[HSEsol] A15 AuZr3 (space group Pm-3n): volume = 20.3 Å³ per atom [observed: volume 20.64 Å³/atom (diffraction)]
[OFR2] C15 Co2Hf (space group Fd-3m): volume = 13.2 Å³ per atom [observed: volume 13.68 Å³/atom (diffraction)]
[DFT (PBEsol)] CCsNS (space group Pnma): volume = 25.6 Å³ per atom [observed: volume 26.31 Å³/atom (diffraction)]
[r2SCAN meta-GGA] GeLi2O3 (space group Cmc2_1): volume = 10.6 Å³ per atom [observed: volume 10.66 Å³/atom (diffraction)]
[HSE06 hybrid DFT] magnesiochromite (Cr2MgO4): volume = 10.3 Å³ per atom [observed: volume 10.33 Å³/atom (diffraction)]
[optB86b-vdW] Sb5O7I (space group P21/c): volume = 19.0 Å³ per atom [observed: volume 19.20 Å³/atom (diffraction)]
[r2SCAN meta-GGA] T1-Mo5Si3: volume = 14.2 Å³ per atom [observed: volume 14.17 Å³/atom (diffraction)]
[MS2] Cs2In2(Te4O10)(TeO3)2 (space group P-1): volume = 18.4 Å³ per atom [observed: volume 17.95 Å³/atom (298 K, diffraction)]
[revPBE+D3] WCl4 (tungsten chloride) (space group C2/m): volume = 22.7 Å³ per atom
[DFT (PBEsol)] W5B21 (tungsten boride) (space group P6_3/m): volume = 8.4 Å³ per atom
[r2SCAN meta-GGA] chalcopyrite CuInS2: volume = 21.2 Å³ per atom [observed: volume 21.04 Å³/atom (diffraction)]
[vdW-DF3-opt2] YFe3 intermetallic (space group R-3m): volume = 14.5 Å³ per atom
[r2SCAN meta-GGA] BaSrTi2O6 (barium strontium titanium oxide) (space group Fm-3m): volume = 12.3 Å³ per atom
[vdW-DF-cx] Cs2ZnGe3S8 (space group P21/c) (remark: it relaxed far from the starting structure): volume = 26.9 Å³ per atom [observed: volume 27.55 Å³/atom (293 K, diffraction)]
[r2SCAN+rVV10] cubic O3SrTi (space group Pm-3m): volume = 11.8 Å³ per atom [observed: volume 11.91 Å³/atom (diffraction)]
[r2SCAN-L] FeSi-type CoSi: volume = 10.7 Å³ per atom
[vdW-DF2] Pt (space group Fm-3m): volume = 17.4 Å³ per atom [observed: volume 15.09 Å³/atom (diffraction)]
[revTPSS] delta-HfN: volume = 11.6 Å³ per atom [observed: volume 11.53 Å³/atom (diffraction)]
[DFT (PBEsol)] calcite-type CCdO3: volume = 11.4 Å³ per atom [observed: volume 11.39 Å³/atom (diffraction)]
[r2SCAN+D4] LBO (B3LiO5): volume = 8.8 Å³ per atom [observed: volume 8.95 Å³/atom (223 K, diffraction)]
[r2SCANh] Ag2GeIn2Se6 (space group Cc): volume = 26.8 Å³ per atom [observed: volume 25.76 Å³/atom (diffraction)]
[revPBE+D3] hauerite (MnS2) (space group Pa-3) (remark: D3 may have made this false): volume = 14.8 Å³ per atom [observed: volume 18.76 Å³/atom (diffraction)]
[r2SCAN+D4] trigonal F6Li2Zr: volume = 10.9 Å³ per atom [observed: volume 11.12 Å³/atom (diffraction)]
[rev-vdW-DF2] hercynite (Al2FeO4): volume = 9.7 Å³ per atom [observed: volume 9.69 Å³/atom (diffraction)]